Computed values

According to PET-OMat-S (machine-learned potential), Ti5Co11 (P4mm) has a wavenumber of the lowest-lying optical phonon at the Brillouin zone centre (negative if imaginary) of 77.53 cm-1. At the DFT-PBEsol level, gallium aluminum phosphide (GaAl7P8) (No. 6) (uniaxial [010] strain of +1%) shows a wavenumber of the lowest-lying optical phonon at the Brillouin zone centre (negative if imaginary) of 90.27 cm-1, a mean clamped-ion dielectric constant of 8.661 and a long-wavelength refractive index n∞ averaged over polarisation directions of 2.943. At the DFT-PBE level, alpha-NaFeO2-type KBiS2 shows a wavenumber of the lowest-lying optical phonon at the Brillouin zone centre (negative if imaginary) of 61.94 cm-1. According to DFT-r2SCAN, HgZn3Se2Te2 (Pmm2) has a wavenumber of the lowest-lying optical phonon at the Brillouin zone centre (negative if imaginary) of 22.18 cm-1. According to PET-OMat-S (machine-learned potential), HfNb3S8 (I-42m) has a wavenumber of the lowest-lying optical phonon at the Brillouin zone centre (negative if imaginary) of -77.38 cm-1. According to DFT-PBEsol, yttrium palladium germanide (YPd3Ge) (No. 99) has a wavenumber of the lowest-lying optical phonon at the Brillouin zone centre (negative if imaginary) of 61.98 cm-1. At the PET-OMat-S (machine-learned potential) level, C2 Si1 Ti1 (No. 160) (uniaxial [0001] strain of -2%) shows a wavenumber of the lowest-lying optical phonon at the Brillouin zone centre (negative if imaginary) of 157.6 cm-1. According to PET-OMat-S+D3(BJ) (machine-learned potential), S1 Se1 Sn1 (No. 186) has a wavenumber of the lowest-lying optical phonon at the Brillouin zone centre (negative if imaginary) of 25.37 cm-1. At the SevenNet-0 (machine-learned potential) level, titanium ruthenium oxide (TiRuO4) (No. 113) (uniaxial [001] strain of -0.5%) shows a wavenumber of the lowest-lying optical phonon at the Brillouin zone centre (negative if imaginary) of 102.1 cm-1. According to PET-MAD-S 1.6 (machine-learned potential), Ti3MoSi4 (Pmmm) has a wavenumber of the lowest-lying optical phonon at the Brillouin zone centre (negative if imaginary) of -75.09 cm-1. At the PET-MAD-S 1.6 (machine-learned potential) level, tetragonal WSi2 (I4/mmm) (-3.6% biaxial strain in the (001) plane) shows a wavenumber of the lowest-lying optical phonon at the Brillouin zone centre (negative if imaginary) of 324.8 cm-1. According to rigid-ion Morse (force field), magnesium manganese oxide (MgMnO2) (No. 156) has a wavenumber of the lowest-lying optical phonon at the Brillouin zone centre (negative if imaginary) of 42.17 cm-1. According to SevenNet-0 (machine-learned potential), CaCd2As2 (P-3m1) (-1% biaxial strain in the (0001) plane) has a wavenumber of the lowest-lying optical phonon at the Brillouin zone centre (negative if imaginary) of 57.78 cm-1. According to DFT (LDA), Al4 I1 K1 O6 (No. 191) has a wavenumber of the lowest-lying optical phonon at the Brillouin zone centre (negative if imaginary) of -91.18 cm-1. According to DFT-PBEsol, In4NPAs2 (Cm) has a wavenumber of the lowest-lying optical phonon at the Brillouin zone centre (negative if imaginary) of 30.86 cm-1. At the MACE-MPA-0 (machine-learned potential) level, Al5 In1 N5 Sb1 (No. 156) shows a wavenumber of the lowest-lying optical phonon at the Brillouin zone centre (negative if imaginary) of 44.44 cm-1. According to PET-OMat-S (machine-learned potential), Al3 Nb1 Rh1 Ru4 Ti1 (No. 38) has a wavenumber of the lowest-lying optical phonon at the Brillouin zone centre (negative if imaginary) of 95.08 cm-1. According to PET-MAD-S 1.6 (machine-learned potential), C1 Ge3 Si3 Sn1 (No. 8) has a wavenumber of the lowest-lying optical phonon at the Brillouin zone centre (negative if imaginary) of 85.70 cm-1. At the SevenNet-0 (machine-learned potential) level, lead mercury fluoride (Pb2HgF6) (No. 139) shows a wavenumber of the lowest-lying optical phonon at the Brillouin zone centre (negative if imaginary) of -100.9 cm-1. At the PET-OMat-S (machine-learned potential) level, hafnium titanium vanadium oxide (HfTiV2O8) (No. 35) shows a wavenumber of the lowest-lying optical phonon at the Brillouin zone centre (negative if imaginary) of -96.49 cm-1. At the DFT-PBE level, silver copper chloride (AgCuCl2) (No. 156) shows a wavenumber of the lowest-lying optical phonon at the Brillouin zone centre (negative if imaginary) of 28.12 cm-1. At the PET-MAD-S 1.6 (machine-learned potential) level, scandium indium nitride (Sc3In2N5) (No. 139) (+1.5% equibiaxial strain in (001), other strain components zero) shows a wavenumber of the lowest-lying optical phonon at the Brillouin zone centre (negative if imaginary) of 111.1 cm-1. According to EAM (force field), Ti2AgCu3 (P3m1) has a wavenumber of the lowest-lying optical phonon at the Brillouin zone centre (negative if imaginary) of 47.99 cm-1. At the DFT-PBEsol level, cubic perovskite SrTiO3 ((001) in-plane biaxial strain of +1%) shows a wavenumber of the lowest-lying optical phonon at the Brillouin zone centre (negative if imaginary) of -141.2 cm-1 and a mean clamped-ion dielectric constant of 6.404. When unstrained SrTiO3 (cubic perovskite, Pm-3m) is measured, the electronic permittivity is 5.1 (single crystal, ellipsometry). At the PBEsol+D3(BJ)-ATM level, AlCu (P-6m2) (+2.4% biaxial strain in the (0001) plane) shows a wavenumber of the lowest-lying optical phonon at the Brillouin zone centre (negative if imaginary) of 190.0 cm-1. According to SevenNet-l3i5 (machine-learned potential), the Ru-Co-Al compound RuCoAl2 (No. 123) ((001) in-plane biaxial strain of -2.4%) has a wavenumber of the lowest-lying optical phonon at the Brillouin zone centre (negative if imaginary) of 144.3 cm-1. At the CHGNet 0.3.0 (machine-learned potential) level, cadmium sulfide (CdS) (No. 186) shows a wavenumber of the lowest-lying optical phonon at the Brillouin zone centre (negative if imaginary) of 23.11 cm-1. According to DFT-PBEsol, SnSi3C4 (P3m1) (+1.5% biaxial strain in the (0001) plane) has a wavenumber of the lowest-lying optical phonon at the Brillouin zone centre (negative if imaginary) of 115.2 cm-1 and a mean clamped-ion dielectric constant of 7.912. At the DFT-PBEsol level, N2 O1 Si2 (No. 36) ((001) in-plane biaxial strain of +2%) shows a wavenumber of the lowest-lying optical phonon at the Brillouin zone centre (negative if imaginary) of 181.2 cm-1. At the DFT-PBEsol level, lanthanum scandium nitride (La3ScN) (No. 221) shows a wavenumber of the lowest-lying optical phonon at the Brillouin zone centre (negative if imaginary) of 76.34 cm-1. According to PET-OMat-S+D3(BJ) (machine-learned potential), Rb4CdAsP (R3m) (on the lattice of K4CdAsP) has a wavenumber of the lowest-lying optical phonon at the Brillouin zone centre (negative if imaginary) of 30.99 cm-1. At the DFT-PBEsol level, rock-salt ScN ((111) in-plane biaxial strain of +2%) shows a wavenumber of the lowest-lying optical phonon at the Brillouin zone centre (negative if imaginary) of 269.7 cm-1.